r²SCAN predicts that HfTi2Ru6Fe3C3 [C2/m, #12] has a volume of 12.2 Å^3/atom.
r²SCAN gives ZnO [R3m, #160] a volume of 11.8 Å^3/atom. Experimentally, ZnO (P63mc) has a volume of 11.90 Å³/atom (293 K, diffraction).
PET-OMat-S (machine-learned potential) gives Sr2CaBN3 [P4/mmm, #123] a volume of 16.8 Å^3/atom.
HSE06+D3 gives Mg2Al2S3Te2 [P-3m1, #164] a volume of 23.9 Å^3/atom.
r²SCAN predicts that La4Al3Ga [C2/m, #12] has a volume of 26.3 Å^3/atom.
GGA-PBEsol gives Sc2CoIn [P4/mmm, #123] a volume of 18.2 Å^3/atom.
SevenNet-0 (machine-learned potential) gives Cs2CeI6 [Fm-3m, #225] a volume of 51.4 Å^3/atom.
r2SCAN+rVV10 gives Sc5Si3 [I4/mcm, #140] a volume of 19.1 Å^3/atom.
GGA-PBEsol predicts that GdScSi [I4/mmm, #139] has a volume of 22.3 Å^3/atom.
GGA-PBEsol predicts that VMn2Zn [P4/mmm, #123] (remark: doubtful) has a volume of 12.0 Å^3/atom.
GGA-PBEsol gives Cd3Zn2S5 [C2, #5] a volume of 22.3 Å^3/atom.
GGA-PBEsol gives MgLu3Rh3Cu2 [Amm2] a volume of 17.5 Å^3/atom.
r²SCAN predicts that CdHgS2 [P4/mmm, #123] has a volume of 20.8 Å^3/atom.
SevenNet-l3i5 (machine-learned potential) gives LaNdNi4Ge2Sb2 [Imma, #74] a volume of 18.6 Å^3/atom.
GGA-PBEsol predicts that Mn2Fe4CoNi2Pd3 [Pmm2, #25] has a volume of 12.4 Å^3/atom.
optPBE-vdW predicts that Pd2Ga2Al [P-3m1, #164] has a volume of 16.7 Å^3/atom.